Calculated properties

HgMg<sub>3</sub>Se<sub>4</sub> (Pmm2, orthorhombic) (on the lattice of Cd3HgSe4) was studied in HSE06, where its average electron effective mass equals 0.18 m₀.
C<sub>4</sub>H<sub>5</sub>BrClN<sub>3</sub> (P-1, triclinic) (+4.5% biaxial strain in the (001) plane) was studied in HSE06+D3, where its mean atomic volume equals 12.8 A^3/atom. In the lab, unstrained C4H5BrClN3 (P-1) shows a volume of 11.97 Å³/atom (158 K, diffraction).
GaFeY (P4/nmm, tetragonal) (+1% biaxial strain in the (110) plane) was studied in rMS-RPBEl, where its mean atomic volume equals 19.4 A^3/atom.
AlAgIBr<sub>3</sub> (P1, triclinic) was studied in SCAN+rVV10 (remark: doubtful), where its direction-averaged hole mass m<sub>h</sub> (harmonic mean) equals 1.571 m₀.
Within revTPSS, ZrVS<sub>2</sub>Se<sub>2</sub> (P-3m1, trigonal) (remark: doubtful: the average over energy may be far from the value at the Fermi level itself, and can even change the other way) is found to have a density of states N(E) averaged over approximately E<sub>F</sub> ± 0.2 eV of 0.327 states/eV per atom and a spin polarization around the Fermi energy of 66.55 %.
Within PBEsol0, InSbSe3 (Cmc21) is found to have a theoretical min. direct gap of 2.004 eV. Experiment gives InSbSe3 (Pnma) a band gap of 0.92 eV (optical measurement).
Al5Ga3P4As4 (P1) (-1.5% uniaxial strain along [100]) was studied in HSE06, where its mean atomic volume equals 17.3 A^3/atom.
ZrSc<sub>2</sub>Hg (P4/mmm, tetragonal) was studied in SevenNet-l3i5 (machine-learned potential), where its mean atomic volume equals 23.3 A^3/atom.
Within r2SCAN, ZrHf<sub>2</sub>GeO<sub>8</sub> (I-42m, tetragonal) is found to have a mean atomic volume of 10.8 A^3/atom.
Within PBEsol, Al<sub>2</sub>Fe<sub>3</sub>Mn (P-3m1, trigonal) (remark: doubtful) is found to have a formation energy per atom of -0.26 eV per atom.
CaUO<sub>4</sub> (R-3m, rhombohedral) was studied in revTPSS (remark: doubtful), where its average electron effective mass equals 3.55 m₀.
Within SevenNet-0 (machine-learned potential), tantalum arsenide (TaAs) (Cmcm, orthorhombic) is found to have a formation energy per atom of -0.47 eV per atom.
AlNi<sub>3</sub>CuTi (Amm2, orthorhombic) was studied in r2SCAN, where its calculated density equals 7.279 g/cc, its mean distance to the closest neighbouring atom equals 2.467 Å, its length of lattice vector a equals 4.226 Å, its lattice constant b equals 4.201 Å, its c-axis length equals 8.081 Å and its ⟨d<sub>NN</sub>⟩ (Ni site, 14-fold coordination) equals 2.664 Å.
Cr<sub>2</sub>V<sub>3</sub> (R-3m, rhombohedral) was studied in RPA@r2SCAN, where its formation energy per atom equals -0.05 eV per atom.
CoMnV<sub>6</sub> (Cmmm, orthorhombic) (+1.5% biaxial strain in the (010) plane) was studied in PET-OMat-S (machine-learned potential), where its E<sub>strain</sub> equals 6.140 meV per atom and its average in-plane stress (σ<sub>xx</sub> + σ<sub>yy</sub>)/2 (tensile > 0) equals 5.184 GPa.
NiCo6Ag (P4/mmm) (at 3 GPa) was studied in PBEsol, where its density of states N(E) averaged over approximately E<sub>F</sub> ± 0.2 eV equals 1.152 states/eV per atom, its spin polarization around the Fermi energy equals -74.03 % and its max. atomic spin moment m<sub>s</sub> equals 1.705 μ_B.
Co4SnGe (Pmc21) was studied in WC (remark: doubtful: it includes the strain energy of another functional's geometry), where its formation energy per atom equals -0.04 eV per atom.
Within rev-vdW-DF2, Zn<sub>2</sub>Ir<sub>2</sub>TiScMg<sub>2</sub> (P-4m2, tetragonal) is found to have a formation energy per atom of -0.50 eV per atom.
Within LDA, Ga<sub>2</sub>Al (I4/mmm, tetragonal) (on the lattice of InGa2) is found to have a density of states N(E) averaged over approximately E<sub>F</sub> ± 0.2 eV of 0.423 states/eV per atom.
Within PBEsol, Pd<sub>6</sub>FeMg (P4/mmm, tetragonal) (-1% biaxial strain in the (001) plane) is found to have an out-of-plane strain normal to (001) of 1.377 %.
Within r2SCAN, Hg4Cd3Se2Te5 (R3m) is found to have a mean atomic volume of 33.6 A^3/atom.
Within MS1, Ga<sub>3</sub>Cu<sub>12</sub>Ge (Fmm2, orthorhombic) is found to have a density of states N(E) averaged over approximately E<sub>F</sub> ± 0.4 eV of 0.296 states/eV per atom.
Within PET-MAD-S 1.6 (machine-learned potential), Bi<sub>2</sub>NaLiS<sub>4</sub> (P2/m, monoclinic) (remark: without LO-TO splitting) is found to have a maximum zone-center phonon frequency (no LO-TO splitting) of 265 cm-1.
SnGaIrCa (Cmc2<sub>1</sub>, orthorhombic) was studied in r2SCAN, where its mean atomic volume equals 20.6 A^3/atom.